First-principles data

At the HSE06 level, AuNiP2Sr2 [P-6m2, hexagonal] shows a volume of 21.6 Å^3/atom. According to r²SCAN, rhombohedral KNbO3 [R3m] has a volume of 13.0 Å^3/atom. In the lab, KNbO3 (P4mm) shows a volume of 12.98 Å³/atom (diffraction). According to r²SCAN, Hf3ZrBi2P2 [P3m1] has a volume of 21.4 Å^3/atom. According to MACE-MPA-0 (machine-learned potential), BiInO3 [Cm, monoclinic] has a volume of 17.1 Å^3/atom. Experimentally, BiInO3 (Pna21) has a volume of 13.99 Å³/atom (diffraction). At the r²SCAN level, AlGa2InSb4 [Amm2, orthorhombic] (-3% (100) biaxial strain) shows a volume of 29.3 Å^3/atom. At the HSE06 level, Pd5In [Cmmm] shows a volume of 15.6 Å^3/atom. At the r²SCAN50 level, vacancy-ordered double perovskite Cs2I6Te shows a volume of 45.1 Å^3/atom. According to r²SCAN, AgCl7CsRb [I-4m2, tetragonal] has a volume of 30.6 Å^3/atom. At the HSE06 level, Cu2ZnSiSe2Te2 [Fmm2] shows a volume of 24.2 Å^3/atom. At the PBEsol level, CuHfMnRh [F-43m, cubic] shows a volume of 15.0 Å^3/atom. According to PET-OMAD-S (machine-learned potential), Al2NP [Pmn21, orthorhombic] has a volume of 14.6 Å^3/atom. According to PET-MAD-S 1.6 (machine-learned potential), SrAgSi3 [I4mm] (+2.4% biaxial strain in the (110) plane) has a volume of 20.2 Å^3/atom.